Simulation summary

Calculations on tetragonal GaInTeO₆ (P4₂nm) with HSE06 yield a total magnetic moment per atom of 0.0 μB per atom. Calculations on KAu11Ga20 (P4mm) with r2SCAN+rVV10, from the Fermi surface yield a ⟨ωp⟩ of 5.20 eV. With r²SCAN, we obtain for monoclinic Zn₂Na₂SiS₅ (P2₁) a calculated lowest direct bandgap of 3.36 eV. With r2SCAN+U, we obtain for orthorhombic V₃TaO₈ (Immm) a total magnetic moment per atom of 0.3 μB per atom. With r²SCAN, we obtain for trigonal Sc₄CaB₄ON₂ (P3m1) an electrical resistivity of a square nanowire 8 nm wide at 300 K (r2SCAN, with any SOC correction) of 29.6 μΩ-cm, a Drude relaxation time at 300 K (r2SCAN, with any spin-orbit correction) of 22.8 fs, a ρph(77 K) from Ziman's formula (r2SCAN, with any SOC correction) of 0.67 μΩ-cm, a Drude plasma energy at the r2SCAN level, with any correction for the spin-orbit interaction of 3.00 eV, a temperature coefficient of the phonon-limited resistivity at 300 K (r2SCAN, with any spin-orbit correction) of 0.540 % per K and a ratio of the largest to the smallest principal resistivity of 475.57. Calculations on monoclinic NbOF₃ (Cc) with r²SCAN yield a total magnetic moment per atom of 0.0 μB per atom. In experiments on CoPt (phase not stated), the density is 15.7 g/cm³ (X-ray density). With r²SCAN, we obtain for L10 CoPt (P4/mmm) a theoretical density of 15.79 g cm⁻³, an E_compound − E_competing phases of 3 meV/atom, a cohesive energy of 5.34 eV atom⁻¹ and a DOS(EF) of 0.70 per eV per atom. Calculations on orthorhombic CuGeO3 (Pmma) with r²SCAN yield a total magnetic moment per atom of 0.0 μB per atom. Calculations on tetragonal TiMg₃₀CaO₃₂ (P4/mmm) with r2SCAN+U yield a shear modulus μ of 129 GPa and an E of 306 GPa. With r²SCAN, we obtain for the (011̄1) facet of trigonal NiFe₂ (P3̄m1) an E_surf of 2.2 J m⁻². Calculations on CaMgP2Se6 (R3) with HSE06 yield a calculated lowest direct bandgap of 3.01 eV. Calculations on monoclinic NiO₂ (P2/m) with r²SCAN yield an E_form of -0.8 eV atom⁻¹. As measured, TaS3 (P21/m) has a density of 6.2 g/cm³ (monoclinic, X-ray diffraction). With vdW-DF3-opt2, we obtain for m-TaS₃ a theoretical density of 6.16 g cm⁻³, an E_compound − E_competing phases of 22 meV/atom and a DOS(EF) of 0.17 per eV per atom. Calculations on hexagonal Re₄W₂CN (P6̄m2) with PBEsol yield a bulk modulus B0 of 397 GPa. Experimentally, NdPO4 (monazite, P21/c) has a formation enthalpy of -1965 kJ/mol, or -3.394 eV/atom (powder, 298.15 K, high temperature drop solution calorimetry). Calculations on NdPO4 (I41/amd) with r2SCAN+rVV10 yield an E_form of -3.3 eV atom⁻¹. Calculations on tetragonal Cu₂Li₃SbTe (P4̄m2) (temperature: 300) with Boltzmann equation in PET-MAD, on a structure that the potential relaxed and DFT didn't yield a mean relative phonon linewidth at 300 K (BTE, machine-learning potential) of 11.46 %.